Task: estimate the DD-r2SCANH with spin-orbit coupling result for ZrNF [P21/c].
Answer: calculated band gap 3.82 eV

Task: estimate the HSE06 hybrid DFT result for Li3Pd2Br7 [P-1].
Answer: calculated band gap 1.69 eV

Q: What does r2SCANh give for In3AsSe3 [Amm2]?
A: The calculated band gap is 1.00 eV.

Q: What does HSE06 hybrid DFT give for LuInF6 [Fm-3m]?
A: The calculated band gap is 7.95 eV.

Q: What does HSE06 hybrid DFT give for CaHg2TiCl6 [Fm-3m]?
A: The calculated band gap is 0.88 eV.

Task: estimate the r2SCAN meta-GGA result for ErCd2Ga2 [I4/mmm] (remark: 4f levels left out).
Answer: calculated band gap 0.00 eV

Task: estimate the r2SCAN meta-GGA result for baddeleyite TiO2.
Answer: calculated band gap 2.70 eV
In the lab, TiO2 (anatase, I41/amd) shows a band gap of 3.2 eV.

Task: estimate the r2SCAN meta-GGA result for CaPtSi [Pnma].
Answer: calculated band gap 0.00 eV